Computed values

## NbFeSr2O6 (C2/m, #12), +1.2% uniaxial strain along [010]
HISS results
remark: not the ground state
average volume per atom: 12 Å³/atom

## SnAuSb (F-43m, #216)
PET-OMat-S (machine-learned potential) results
average volume per atom: 27 Å³/atom

## AlGa3N3Sb (Pm, #6)
PET-MAD-S 1.6 (machine-learned potential) results
average volume per atom: 16 Å³/atom

## SrSi4O9 (P-6c2, #188)
DFT-r2SCAN results
average volume per atom: 12 Å³/atom

## K2PdHg2Cl8 (C2/m)
DFT (LDA) results
remark: doubtful: it relaxed to a cell whose proportions differ from the given one's by over 8%
average volume per atom: 22 Å³/atom

## GaAgSeSO8 (C2/m, #12), C2/m order with 100% unlike pairs
SCAN+rVV10 results
average volume per atom: 12 Å³/atom

## NiTa5 (C2/m, #12)
EAM (force field) results
average volume per atom: 17 Å³/atom

## Zn5CdMgO7 (R3m, #160), at 5 GPa
DFT-r2SCAN results
average volume per atom: 12 Å³/atom

## Rh3Mn2Cd (P4/mmm, #123)
DFT-PBEsol results
average volume per atom: 14 Å³/atom

## C18H4F4N4S4 (P-1), at 3 GPa
r2SCAN+rVV10 results
average volume per atom: 10 Å³/atom
measured: C18H4F4N4S4 (P-1) at ambient pressure: volume = 12.15 Å³/atom (93 K, diffraction)

## La2CI2 (P-3m1)
vdW-DF-cx results
average volume per atom: 31 Å³/atom

## TiNi4Si3 (Cmm2, #35)
MACE-MPA-0 (machine-learned potential) results
average volume per atom: 12 Å³/atom